Simulation summary

crystal & space group & experimental value & functional & E_form [eV atom⁻¹] \\
\hline
trigonal AlThI & P-3m1 & - & r²SCAN+rVV10 & -0.9 \\
trigonal BaCaCu2As2 & P-3m1 & - & DFT-r2SCAN & -0.9 \\
monoclinic Tl2LaPuSe4 & P2/m & - & r²SCAN+rVV10 & -1.5 \\
trigonal TlBaIO6 & P-31c & - & DFT-r2SCAN & -1.2 \\
rhombohedral RbCeIn2Br6 & R3 & - & r²SCAN+U & -1.6 \\
rhombohedral La3Ir2 & R-3 & - & DFT-r2SCAN & -0.7 \\
rhombohedral Sc4Cu2AuAl & R-3m & - & DFT-r2SCAN & -0.5 \\
monoclinic KPbCuCl4 & P21/m & - & r²SCAN+rVV10 & -1.4 \\
cubic NiSb3 & Im-3 & - & DFT-r2SCAN & -0.1 \\
monoclinic Na5PaTe5 & C2/m & - & r²SCAN+rVV10 & -1.1 \\
monoclinic RbAcHgSe3 & P21/m & - & r²SCAN+rVV10 & -1.5 \\
orthorhombic Ta5Nb6Pd & Immm & - & DFT-r2SCAN & 0.0 \\
monoclinic FeCo3 & P2/m & - & DFT-r2SCAN & -0.1 \\
C16 Zr2Ni & I4/mcm & formation enthalpy -112 kJ/mol, or -0.386 eV/atom (powder, calorimetry) & DFT-r2SCAN & -0.3 \\
monoclinic Ni2CrSe6 & C2/m & - & r²SCAN+rVV10 & -0.4 \\
triclinic C13H13FN2O3 & P-1 & - & r²SCAN+rVV10 & -0.3 \\